YZnAsO (#166) by hybrid DFT (HSE06) → calculated least direct gap 1.55 eV; vs measured: YZnAsO (P4/nmm): band gap = 1.9 eV (optical)
CaWO4 (I41/a) by r2SCAN+rVV10 → net magnetic moment 0.00 μB/atom
beta-GaSe (P63/mmc) by r2SCAN, of the electrons alone, at long wavelengths → birefringence 0.343, refractive index 2.605; vs measured: GaSe (phase not stated): size of the birefringence = 0.35 (single crystal, approximate), refractive index = 2.6 (mid-infrared)
SbOBr (antimonyl bromide) (#62) by r2SCAN+D4 → binding energy of chains 185 meV/Å, binding energy of chains without the dispersion term 103 meV/Å
Pb3O2Br2 (#62) by hybrid DFT (HSE06) → calculated band gap 3.17 eV
GeTaN3 (C2/m) by r2SCAN, of the electrons alone, at long wavelengths → refractive index 2.874, birefringence 0.394
HgGeTeO6 (#149) by DFT (r2SCAN) → highest zone-centre line's slope with pressure 4.51 cm⁻¹ per GPa, highest zone-centre line's Grüneisen parameter 0.77, highest Raman-active line's slope with pressure 4.51 cm⁻¹ per GPa, least Grüneisen parameter of a zone-centre line above 50 cm⁻¹ 0.05, bulk modulus under hydrostatic pressure 120 GPa, highest vibration at Γ, without the longitudinal shift 706 cm⁻¹
MgSnP2 (#122) by hybrid DFT (HSE06) → calculated band gap 2.10 eV
SrLaNi3As3O (#129) by PBEsol, from the Fermi surface → mean plasma frequency 3.47 eV
Na2CaOsO6 (P21/c), temperature: 300 by Boltzmann equation in PET-MAD, on a structure that the potential relaxed and DFT didn't → share of the lattice thermal conductivity that is tunnelling between modes at 300 K by the Boltzmann equation in a learned potential 26 %, share of the heat-carrying phonons' scattering that is by four-phonon collisions at 300 K by the Boltzmann equation in a learned potential 14 %, free path beyond which half of the heat is carried at 300 K by the Boltzmann equation in a learned potential 10.8 nm
KSnP (#156) by r2SCAN+rVV10 → density 3.57 g/cm³, energy above competing phases 14 meV/atom, cohesive energy 3.10 eV/atom
CsCl-type TlI (Pm-3m) by PBEsol, with the gap widened to HSE06's → electronic permittivity with the gap widened to HSE06's 6.3, static permittivity with the gap widened to HSE06's 72.7
Li2SrSiS4 (#121) by DFT (r2SCAN) (remark: without LO-TO splitting) → highest zone-center phonon frequency 517 cm-1
Cs2BiH (#62) by DFT (r2SCAN) → formation energy -0.41 eV/atom
scheelite strontium tungsten oxide by DFT (r2SCAN) → density 6.33 g/cm³, energy above competing phases -122 meV/atom, cohesive energy 6.41 eV/atom; vs measured: density = 6.35 g/cm³ (scheelite, calculated from X-ray cell)
GaB2F7 (#1) by r2SCAN+D4 → volume 13.5 Å³/atom